{"compound": "InHfAu2", "space_group": "Fm-3m, cubic", "method": "PBEsol", "calculated energy gap [eV]": 0.0}
{"compound": "TaO5P", "space_group": "P4/n, tetragonal", "method": "an optimally tuned hybrid with spin-orbit coupling", "calculated energy gap [eV]": 6.3}
{"compound": "MgCu2SiSeS3", "space_group": "Pmn2_1, orthorhombic", "method": "HSE06", "calculated energy gap [eV]": 2.7}
{"compound": "Sn5Te4S", "space_group": "R3m, rhombohedral", "method": "HSE06+D3", "remark": "without spin-orbit coupling", "calculated energy gap [eV]": 0.0}
{"compound": "G-Ce2Si2O7", "method": "HSE06", "calculated energy gap [eV]": 4.3}
{"compound": "M-NbGdO4", "method": "HSE06", "calculated energy gap [eV]": 5.2, "lab value": "optical gap 4.93 eV (from a fit that allows for excitons, at an unstated temperature, by diffuse reflectance, on a powder)"}
{"compound": "Al2CuAgSe4", "space_group": "I-42m, tetragonal", "method": "DD-RSH-CAM with spin-orbit coupling", "calculated energy gap [eV]": 2.3}
{"compound": "GaCdSbS", "space_group": "R3m, rhombohedral", "method": "HSE06+D3", "calculated energy gap [eV]": 1.0}
{"compound": "Be3Co4B", "space_group": "P4/mmm, tetragonal", "method": "PBEsol", "calculated energy gap [eV]": 0.0}
{"compound": "Zr3Ca2O8", "space_group": "C2/m, monoclinic", "method": "DD-RSH-CAM with spin-orbit coupling", "calculated energy gap [eV]": 7.0}
{"compound": "In4Sb3P", "space_group": "I-42m, tetragonal", "method": "HSE06", "calculated energy gap [eV]": 0.5}
{"compound": "Ga2Ge2O7", "space_group": "P2_1/c, monoclinic", "method": "HSE06", "calculated energy gap [eV]": 4.5}
{"compound": "Ga12FeTb4", "space_group": "Im-3m, cubic", "method": "r2SCAN", "remark": "4f levels left out", "calculated energy gap [eV]": 0.0}
{"compound": "GaNaP", "space_group": "C2/m, monoclinic", "method": "G0W0 with spin-orbit coupling", "calculated energy gap [eV]": 1.3}
{"compound": "LaGaTe2", "space_group": "P21/m", "method": "HSEsol", "calculated energy gap [eV]": 1.4}
{"compound": "AlMg2CuSe4", "space_group": "I-42m, tetragonal", "method": "TASK", "calculated energy gap [eV]": 2.9}
{"compound": "Bi2Pb2Te4S", "space_group": "P-3m1, trigonal", "method": "HSE06+D3", "calculated energy gap [eV]": 0.7}
{"compound": "PdNaF3", "space_group": "P-1, triclinic", "method": "HSE06", "calculated energy gap [eV]": 2.6}
{"compound": "Sc2Zr2O7", "space_group": "C2/m", "method": "DD-r2SCANH with spin-orbit coupling", "calculated energy gap [eV]": 7.1}
{"compound": "CdSr3O4", "space_group": "Pm-3m, cubic", "method": "HSE06", "calculated energy gap [eV]": 1.9}
{"compound": "La4As2Br3", "space_group": "P-3m1", "method": "vdW-DF-cx", "calculated energy gap [eV]": 0.0}
{"compound": "ZrRb2Te3", "space_group": "P2_1/c, monoclinic", "method": "HSE06", "calculated energy gap [eV]": 0.8}
{"compound": "AlBi2Se2BrCl4", "space_group": "P-1, triclinic", "method": "HSE06", "calculated energy gap [eV]": 1.8}
{"compound": "orthorhombic ScLaO3", "method": "r2SCANh", "calculated energy gap [eV]": 5.5, "lab value": "band gap 6.0 eV (onset of optical conductivity)"}
{"compound": "LaGeSbO6", "space_group": "P312, trigonal", "method": "DD-RSH-CAM with spin-orbit coupling", "calculated energy gap [eV]": 7.1}
{"compound": "chalcopyrite GaLiTe2", "space_group": "I-42d, tetragonal", "method": "HSE06 with spin-orbit coupling", "calculated energy gap [eV]": 2.2, "lab value": "band gap 2.31 eV (chalcopyrite)"}
{"compound": "CuGeF6", "space_group": "P-1, triclinic", "method": "r2SCAN", "calculated energy gap [eV]": 1.2}
{"compound": "Ga4Cu4Ti3", "space_group": "Immm, orthorhombic", "method": "r2SCAN", "calculated energy gap [eV]": 0.0}
{"compound": "CuYOSe", "space_group": "P4/nmm, tetragonal", "method": "HSE06", "calculated energy gap [eV]": 2.4, "lab value": "optical gap 2.58 eV (tetragonal, powder, direct, diffuse reflection)"}
{"compound": "InMgCuTe3", "space_group": "Cm, monoclinic", "method": "HSE06", "calculated energy gap [eV]": 1.4}
{"compound": "BiAsO4", "space_group": "P2_1/c, monoclinic", "method": "HSE06", "calculated energy gap [eV]": 4.8}
{"compound": "Al3Mg9Na", "space_group": "C2/m, monoclinic", "method": "r2SCAN", "calculated energy gap [eV]": 0.0}